Simulation summary

Within HSE06@PBE, an atomically thin sheet of orthorhombic GeSe (4-layer-thick film) is found to have an electron affinity χ of 3.50 eV. When GeSe (Pnma) is measured, the electron affinity is 4.27 eV (ionisation energy less the band gap).
Within PBEsol+D3(BJ), RbAuI3 [C2/m] (remark: doubtful: it includes the strain energy of another functional's geometry) is found to have an E_form of -0.95 eV/atom.
The point defect V_Hg[0] in HgIn [R-3m] (supercell of 32 atoms) was studied in DFT-PBE, where its electronic density of states near the Fermi level (within about 0.4 eV) equals 0.440 states/eV per atom.
Within PW91, the (110) surface of TeSe [P4/mmm] (8.6 Å film) (remark: doubtful: it includes the strain energy of another functional's geometry) is found to have a surface energy of 0.13 J m⁻².